Calculated properties

When Nb2Se5 [Pmmn, orthorhombic] is calculated with LDA, the density is 4.890 g/cm^3, the mean nearest-neighbor separation is 2.393 Å, the lattice parameter a is 4.833 Å, the unit-cell parameter b is 16.02 Å, the c lattice constant is 5.092 Å and the average distance from the Se site to its first coordination shell is 2.508 Å.

As measured, Al3Ni2 (P-3m1) has a density of 4.9 g/cm³ and a = 4.036, c = 4.897 Å (D5_13). When delta-Al3Ni2 [P-3m1, trigonal] is calculated with PBE, the density is 4.743 g/cm^3, the mean nearest-neighbor separation is 2.446 Å, the lattice parameter a is 4.037 Å, the c lattice constant is 4.918 Å and the average Ni-site bond length (11 nearest neighbors) is 2.553 Å.

We ran PBE on ZnNiLa2S6 [R-3, rhombohedral] and found that its density is 4.927 g/cm^3, its mean nearest-neighbor separation is 2.447 Å, its lattice parameter a is 6.916 Å, its c lattice constant is 14.51 Å and its average S-site bond length (2 nearest neighbors) is 2.407 Å.

We ran r2SCAN on BiPSe4 [Cmcm, orthorhombic] and found that its density is 4.938 g/cm^3, its mean nearest-neighbor separation is 2.292 Å, its lattice parameter a is 9.167 Å, its unit-cell parameter b is 8.063 Å, its c lattice constant is 10.11 Å and its average distance from the Se site to its first coordination shell is 2.212 Å.

When NbHf2TiSi8 [Pmm2, orthorhombic] is calculated with r2SCAN, the density is 6.514 g/cm^3, the mean nearest-neighbor separation is 2.529 Å, the lattice parameter a is 3.590 Å, the unit-cell parameter b is 3.615 Å, the c lattice constant is 14.19 Å and the average Hf-site bond length (10 nearest neighbors) is 2.764 Å.

When AlIn2P2As [Imm2, orthorhombic] is calculated with r2SCAN, the density is 4.419 g/cm^3, the mean nearest-neighbor separation is 2.444 Å, the lattice parameter a is 4.121 Å, the unit-cell parameter b is 12.31 Å, the c lattice constant is 5.829 Å and the average Al-site bond length (4 nearest neighbors) is 2.417 Å.

In experiments on ZnPt (P4/mmm), a = 2.864, c = 3.51 Å (diffraction). When L10 ZnPt [P4/mmm] is calculated with PBE, the density is 14.79 g/cm^3, the mean nearest-neighbor separation is 2.695 Å, the lattice parameter a is 2.876 Å, the c lattice constant is 3.537 Å and the average Zn-site bond length (12 nearest neighbors) is 2.755 Å.

In the lab, Rh (Fm-3m) shows a density of 12.41 g/cm³ (ccp, 293 K) and a = 3.8 Å (fcc, 298 K). When Rh [Fm-3m] is calculated with PBE, the density is 12.16 g/cm^3, the mean nearest-neighbor separation is 2.709 Å, the lattice parameter a is 3.830 Å and the average Rh-site bond length (12 nearest neighbors) is 2.709 Å.

Experiment gives TaO2 (P42/mnm) a density of 10 g/cm³ (tetragonal, 298 K) and a = 4.71, c = 3.06 Å (rutile). We ran PBE on rutile tantalum dioxide and found that its density is 9.836 g/cm^3, its mean nearest-neighbor separation is 2.024 Å, its lattice parameter a is 4.997 Å, its c lattice constant is 2.880 Å and its average Ta-site bond length (6 nearest neighbors) is 2.065 Å.

Experiment gives ZnV2O6 (C2) a density of 4350 kg/m³, or 4.35 g/cm³. We ran PBE on ZnV2O6 [C2/m] and found that its density is 3.594 g/cm^3, its mean nearest-neighbor separation is 1.748 Å, its lattice parameter a is 9.908 Å, its unit-cell parameter b is 3.562 Å, its c lattice constant is 6.976 Å and its cell angle beta (conventional cell) is 98.81 deg.

As measured, MnSb (P63/mmc) has a density of 6.9 g/cm³ (hexagonal, 298 K) and a = 4.12, c = 5.78 Å (NiAs type, composition may deviate from nominal). When MnSb [P63/mmc] is calculated with PBEsol, the density is 7.810 g/cm^3, the mean nearest-neighbor separation is 2.676 Å, the lattice parameter a is 3.990 Å, the c lattice constant is 5.450 Å and the average Sb-site bond length (6 nearest neighbors) is 2.676 Å.

When SnO2 (phase not stated) is measured, the density is 6950 kg/m³ (tetragonal). We ran PBEsol on SnO2 (tin dioxide) [P3221, trigonal] and found that its density is 5.004 g/cm^3, its mean nearest-neighbor separation is 1.954 Å, its lattice parameter a is 5.259 Å, its c lattice constant is 6.264 Å and its average Sn-site bond length (4 nearest neighbors) is 1.960 Å.

When GaZn2AgO4 [P2/m, monoclinic] is calculated with PBEsol, the density is 6.862 g/cm^3, the mean nearest-neighbor separation is 2.008 Å, the lattice parameter a is 5.406 Å, the unit-cell parameter b is 2.958 Å, the c lattice constant is 6.243 Å and the cell angle beta (conventional cell) is 115.5 deg.

We ran PBE on AlV6Sb [Pm-3, cubic] and found that its density is 6.510 g/cm^3, its lattice parameter a is 4.876 Å and its average V-site bond length (14 nearest neighbors) is 2.834 Å.

When Sn2CdAu [P-3m1, trigonal] is calculated with PBE, the density is 8.687 g/cm^3, the mean nearest-neighbor separation is 2.882 Å, the lattice parameter a is 4.582 Å, the c lattice constant is 5.749 Å and the average Cd-site bond length (8 nearest neighbors) is 3.083 Å.

When NiAg [P-6m2] is calculated with PBE, the density is 9.611 g/cm^3, the mean nearest-neighbor separation is 2.728 Å, the lattice parameter a is 2.733 Å, the c lattice constant is 4.450 Å and the average Ni-site bond length (12 nearest neighbors) is 2.730 Å.

We ran PBEsol on TiZrBa2O6 [Fm-3m, cubic] and found that its density is 6.264 g/cm^3, its mean nearest-neighbor separation is 2.170 Å, its lattice parameter a is 8.146 Å and its average Ba-site bond length (8 nearest neighbors) is 2.881 Å.

In experiments on unstrained SnTe (cubic, Fm-3m), the density is 6.407 g/cm³ (polycrystal, main phase of sintered pellet with SnO2 and Te, powder XRD Rietveld). When beta-tin(II) telluride (-2% biaxial strain in the (110) plane) is calculated with PBEsol, the density is 6.799 g/cm^3, the mean nearest-neighbor separation is 3.075 Å, the minimum distance from Sn to its nearest neighbors is 3.075 Å, the longest center-to-vertex distance in the Sn coordination polyhedron is 3.128 Å and the strain perpendicular to the (110) plane is 1.369 %.

We ran rVV10 on CdNiSb3 [I4mm, tetragonal] and found that its density is 6.971 g/cm^3, its mean nearest-neighbor separation is 2.734 Å, its lattice parameter a is 3.905 Å, its c lattice constant is 16.76 Å and its average Ni-site bond length (10 nearest neighbors) is 3.018 Å.

When FeSi (P213) is measured, the density is 6.1 g/cm³ (300 K). We ran PBEsol on FeSi (iron monosilicide) [P63/mmc, hexagonal] (started as wurtzite) and found that its density is 4.616 g/cm^3, its mean nearest-neighbor separation is 2.255 Å, its lattice parameter a is 3.932 Å, its c lattice constant is 4.511 Å and its shortest Fe nearest-neighbor distance is 2.255 Å.

We ran PBE on Li4Br3Cl [Pm-3m] and found that its density is 3.143 g/cm^3, its mean nearest-neighbor separation is 2.715 Å, its lattice parameter a is 5.430 Å and its average Li-site bond length (6 nearest neighbors) is 2.715 Å.

When Al2Cu2Li [P4/nmm, tetragonal] is calculated with PBEsol, the density is 4.013 g/cm^3, the mean nearest-neighbor separation is 2.509 Å, the lattice parameter a is 3.664 Å, the c lattice constant is 11.59 Å and the average distance from the Cu site to its first coordination shell is 2.574 Å.

When SnHfPb2O6 [P4/mmm, tetragonal] is calculated with PBEsol, the density is 9.757 g/cm^3, the mean nearest-neighbor separation is 2.207 Å, the lattice parameter a is 4.109 Å, the c lattice constant is 8.141 Å and the average Sn-site bond length (6 nearest neighbors) is 2.042 Å.

We ran PBEsol on Zn2SeTe [Pmn21] (Pm order with 50% unlike pairs) and found that its density is 5.593 g/cm^3 and its mean nearest-neighbor separation is 2.484 Å.

When ScGaN2 [P-4m2] is calculated with PBEsol, the density is 4.634 g/cm^3, the mean nearest-neighbor separation is 2.005 Å, the lattice parameter a is 3.309 Å, the c lattice constant is 4.671 Å and the average Sc-site bond length (4 nearest neighbors) is 2.068 Å.

When ZnCuO2 [P3m1, trigonal] is calculated with PBEsol, the density is 5.810 g/cm^3, the mean nearest-neighbor separation is 1.948 Å, the lattice parameter a is 3.189 Å, the c lattice constant is 10.44 Å and the average Cu-site bond length (4 nearest neighbors) is 1.947 Å.

In experiments on Ta (Im-3m), the density is 16600 kg/m³ (at STP). We ran PBEsol on hcp tantalum and found that its density is 16.57 g/cm^3, its mean nearest-neighbor separation is 2.870 Å, its lattice parameter a is 2.870 Å, its c lattice constant is 5.085 Å and its shortest Ta nearest-neighbor distance is 2.870 Å.

When Ca (Fm-3m) is measured, the density is 1.54 g/cm³ (fcc, 293 K, macroscopic) and a = 5.58 Å. When α-calcium is calculated with PBEsol, the density is 1.636 g/cm^3, the mean nearest-neighbor separation is 3.860 Å, the lattice parameter a is 5.459 Å and the average Ca-site bond length (12 nearest neighbors) is 3.860 Å.

We ran PBEsol on Al7Rh [Pmmm, orthorhombic] and found that its density is 3.979 g/cm^3, its mean nearest-neighbor separation is 2.684 Å, its lattice parameter a is 2.863 Å, its unit-cell parameter b is 3.830 Å, its c lattice constant is 11.10 Å and its average Rh-site bond length (12 nearest neighbors) is 2.729 Å.

We ran LDA on NbLaSr2O6 [Amm2, orthorhombic] and found that its density is 4.996 g/cm^3, its mean nearest-neighbor separation is 2.071 Å, its lattice parameter a is 8.052 Å, its unit-cell parameter b is 6.226 Å, its c lattice constant is 6.669 Å and its average La-site bond length (6 nearest neighbors) is 2.329 Å.

When GeSn3S7Te [R3m, rhombohedral] is calculated with PBE, the density is 4.351 g/cm^3, the mean nearest-neighbor separation is 2.547 Å, the lattice parameter a is 7.686 Å, the c lattice constant is 17.47 Å and the average Ge-site bond length (6 nearest neighbors) is 2.465 Å.

Experiment gives Ti (P63/mmc) a density of 4.507 g/cm³ (hexagonal, 298 K) and a = 2.95, c = 4.72 Å (α, hcp, phase stable below 880 C). We ran PBE on α-titanium [P63/mmc, hexagonal] and found that its density is 4.595 g/cm^3, its mean nearest-neighbor separation is 2.874 Å, its lattice parameter a is 2.933 Å, its c lattice constant is 4.645 Å and its average Ti-site bond length (12 nearest neighbors) is 2.903 Å.